First-principles data

1. Ag-In compound Ag2In3 (P-3m1): PBEsol lowest optical phonon frequency at Γ (imaginary shown as negative) 51.60 cm-1
2. Th-Co-Sn-Pb compound Th3Co3SnPb2 (Amm2): r2SCAN average nearest-neighbor distance around Pb (CN = 12) 3.161 Å
3. strontium lead titanium oxide Sr2PbTiO6 (I4/m): PBEsol mean atomic volume 13.1 Å3/atom
4. gallium phosphide GaP, (110) face, 9.6 Å film: PBE+D3(BJ) (remark: doubtful: it includes the strain energy of another functional's geometry) surface formation energy 1.04 J m⁻² [measured: surface energy = 1.9 J/m² (zinc-blende, (110) face)]
5. Sn2SiGeO8 (Pmmm): rigid-ion Morse (force field) mean atomic volume 10.4 Å3/atom
6. Ru-Rh-Al compound RuRhAl2 (P4/mmm), (110) face, 10.5 Å film: r2SCAN DOS near E_F (about ±0.2 eV) 0.514 states/eV per atom
7. Ru, (10-10)-oriented slab, about 12 Å thick, with Fe for the outermost Ru: r2SCAN computed band gap E_g 0.00 eV
8. C, silicon at a substitutional site (Si_C) in a sheet, 1 in 32: PET-OMat-S+D3(BJ) (machine-learned potential) ΔE_sub 4.20 eV
9. BeGePAs (11-20) (R3m), 3.8 Å film: LDA electron affinity 4.50 eV
10. manganese iron ruthenium arsenide Mn3FeRu2As3 (Amm2): SevenNet-l3i5 (machine-learned potential) G_H 47.98 GPa, Young's modulus (Voigt–Reuss–Hill average) 131.9 GPa, highest Γ-point phonon frequency of the simulation cell 321.8 cm-1
11. tantalum nitride TaN (P6_3/mmc), oxygen at the nitrogen position (O_N), 1 in 18: LAK DOS near E_F (about ±0.4 eV) 0.066 states/eV per atom
12. Co-Fe compound CoFe (Imma), (001) face, 4.0 Å film: MEAM (force field) surface formation energy 2.38 J m⁻²
13. GeSi5N8 (Pm), neutral nitrogen vacancy (V_N) (site 1 of 8), 28-atom cell: PBE average outward breathing displacement of the defect's nearest neighbours -0.074 Å, largest atomic shift in the host crystal 0.207 Å
14. ScBi2GaO6 (R3), Ge substituting for Bi (site 1 of 2), 1 in 8: PBEsol a-axis length 5.602 Å, lattice parameter c 14.04 Å, mean dopant–neighbour distance over the 6 closest atoms 2.252 Å, relative change in mean atomic volume -0.344 %
15. ReSTe (001) (F-43m), 5.1 Å film: HSE06 (remark: doubtful: the k-mesh, or the interpolation on it, may be too coarse) electron work function 4.99 eV
16. AlGaNAs (11-20) (P3m1), 3.5 Å film: PBEsol electron affinity 3.21 eV
17. gallium nitride GaN, (10-10) face, 5.6 Å film: LDA electron affinity 4.23 eV [measured: electron affinity = 4.06 eV ((10-10) face, scanning tunnelling spectroscopy in vacuum)]
18. Sn3ZrSe7S (Cm): LDA mixing enthalpy with respect to P-3m1 ZrSn3Se8 and P-3m1 ZrSn3S8 -3.396 meV/atom
19. indium gallium aluminum nitride InGaAlN3 (P3m1): PBE Debye characteristic temperature from elastic data 545.6 K
20. CoAl, (001) film, about 12 Å thick (on the ordered crystal's own axes), with Si for the outermost Al: r2SCAN net spin moment 0.36 μB/atom
21. scandium indium gallium oxide ScInGa2O6 (P-3m1): PBEsol lowest optical phonon frequency at Γ (imaginary shown as negative) 95.31 cm-1, direction-averaged optical dielectric constant 4.502
22. tungsten platinum telluride WPtTe4 (P2_1/m): r2SCAN DOS near E_F (about ±0.4 eV) 0.352 states/eV per atom
23. Fe-W compound Fe3W (Fm-3m): PBEsol isotropically averaged Drude plasma energy 4.374 eV, mean ρ_0 × λ over crystal directions 8.015 10⁻¹⁶ Ω m², alloy formation energy referenced to the Im-3m phases of tungsten and iron 33.65 meV/atom, ν_H 0.355, polycrystalline P-wave velocity 5.365 km s⁻¹, v_t (polycrystal) 2.541 km s⁻¹
24. lithium silver bromide LiAg2Br3 (Cmmm), (010) face, 8.4 Å film: HSE06 computed E_g^dir 4.203 eV